Calculated properties

DFT-r2SCAN run on O4 Sn1 Ti1 (Cmmm) finished: heat of formation = -2.58 eV/atom
r2SCAN+rVV10 run on CsKGeS2 (C2/m) finished: V/N = 33.5 Å3/atom
r2SCAN+rVV10 run on In1 O4 V1(110) surface (I-4) (remark: perhaps lowered by a distortion) finished: surface formation energy = 0.75 J m-2
DFT-r2SCAN run on ordered W0.75Mo0.25 (Fm-3m), dilute-limit Ta incorporation finished: solution energy of Ta = -0.60 eV, solution energy of Ta at the solubility limit = 0.01 eV, V(cell with one Ta solute) − V(pristine cell) = 1.6 Å³, Ta–vacancy binding energy = -0.02 eV
DFT-r2SCAN run on Fe1 Ge3 Y3 (C2/m) finished: V/N = 21.1 Å3/atom
DFT-r2SCAN run on Al1 Cu1 Se4 Zn2(101) surface (I-42m) finished: surface formation energy = 0.51 J m-2
DFT-r2SCAN run on Cu2 S1 Si1 Te3 Zn1(010) surface (Cm) (remark: on (010), next to Cu) finished: activation barrier Ea for CH4(ads) dissociation calculated with the r2SCAN functional = 1.75 eV, Ea(CH4(g) dissociative adsorption, r2SCAN) = 1.64 eV, r²SCAN transition state energy for dissociative chemisorption of CH4 = 1.64 eV
DFT-HSE06 run on Al1 Ga2 N3 (Imm2) finished: calculated electronic band gap = 3.75 eV; vs observed: Al1 Ga2 N3 (alloy, P63mc): band gap 4.09 eV (film, photoluminescence peak)
DFT-r2SCAN run on Cu1 Ni1 Sb2 (Pmma) finished: compression modulus = 104 GPa
r2SCAN+rVV10 run on Fe1 Te1(001) surface (Cmme) finished: surface formation energy = 0.18 J m-2
DFT-r2SCAN run on N4 Sc3 U1 (I4/mmm) (remark: 100% if the elements aren't told apart) finished: percentage area of the main crystallographic form in the equilibrium habit = 68 %
r2SCAN+rVV10 run on La2 Sc1 Si2(111) surface (P4/mbm) finished: surface formation energy = 1.40 J m-2
DFT-HSE06 run on S4 Sn1 Zn2 (I-4) finished: calculated direct band gap = 2.61 eV
evGW0 run on Sr2Ca2Bi2S (I4/mmm) finished: calculated electronic band gap = 1.72 eV
DFT-r2SCAN run on Co1 Sc3 (Cmcm), treated as non-magnetic finished: density = 3.97 g/cm3, E_coh = 4.31 eV/atom, total DOS at the Fermi energy = 1.421 per eV per atom
DFT-r2SCAN run on Fe2CrAl (Fm-3m), (110) surface finished: r²SCAN adsorption energy of O = -1.49 eV, r²SCAN adsorption energy of N = -1.84 eV, r2SCAN-calculated ΔΔE_ads(N − O) = -0.351 eV
r2SCAN+rVV10 run on trirutile Cr2WO6(110) surface, against: TiO2 finished: E_vac − E_VBM (semilocal DFT) = 6.72 eV, E_vac − E_CBM (semilocal DFT) = 5.55 eV
DFT-r2SCAN run on Al1 C1 N1 Si1 (Pmn21) finished: shear modulus μ = 160 GPa, elastic modulus = 386 GPa
DFT-r2SCAN run on TiRh2 (Cmmm) finished: magnetic moment per atom = 0.00 μB per atom
a search for hops corrected in HSE06 (with a learned potential, which alone relaxed some or all structures) run on wolframite-type MnMoO4 finished: HSE06 migration barrier of interstitial Cu along the lowest-energy path = 0.287 eV
r2SCAN+U run on F32 Ni3 Y8 Zn1 (C2/m) finished: shear modulus μ = 40 GPa, elastic modulus = 106 GPa
DFT-HSE06 run on Ca1 Cr1 O4 (I41/amd) finished: calculated direct band gap = 3.68 eV
derived from the study of a defect (r2SCAN, against HSE06's band edges), and from the study of self-trapping (r2SCAN, with the carrier's self-interaction removed) run on Na3B5O8S (P21/c), interstitial H finished: energy change on substituting a proton for a hole = 0.25 eV
the study of doping limits (r2SCAN, against HSE06's band edges) run on Ga1 O6 Sb1 Sr2 (I4/m) finished: n-type Fermi-level pinning position below the conduction band edge = -0.20 eV, p-type pinning energy relative to the VBM = 1.52 eV
r2SCAN, against HSE06's band edges run on alpha-BiTaO4, S_i center finished: donor level below the CBM = 2.04 eV, energy of the defect's acceptor level (E_VBM = 0) = 2.59 eV, ionization energy of the deepest defect level, measured from the nearer band edge = 2.04 eV
DFT-r2SCAN run on Zr4InC2Sb (P-6m2) finished: density = 7.13 g/cm3, E_coh = 6.23 eV/atom, total DOS at the Fermi energy = 0.345 per eV per atom
revTPSS run on Ni7 Pt1 Si8 (P-1) finished: density = 7.11 g/cm3, total DOS at the Fermi energy = 0.27 per eV per atom
r2SCAN+rVV10 run on Cu2 O1 Zr4(111) surface (Fd-3m) finished: surface formation energy = 2.15 J m-2
HSE06+D3 run on SD-Li2PO2N finished: V/N = 9.1 Å3/atom
DFT-HSE06 run on In6 Mo1 O12 (R-3) finished: Nv*K* (electrons, HSE06) = 2.1, me* (HSE06, lightest direction) = 3.29 m_0, maximum eigenvalue of the electron effective mass tensor at the HSE06 level = 4.99 m_0, minimum vertical separation between the two lowest conduction bands near the CBM (HSE06) = 0.07 eV, assured Fermi surface complexity factor for electrons from HSE06 = 1.1, assured DOS mass md* for electrons from HSE06 = 3.87 m_0
DFT-HSE06 run on Cu2 K2 S4 Th1 (C2/m) finished: calculated electronic band gap = 2.09 eV; vs observed: band gap 2.17 eV (optical measurement)
DFT-r2SCAN run on F40 In8 Mg7 Ni1(11-1) surface (P-1) finished: surface formation energy = 0.73 J m-2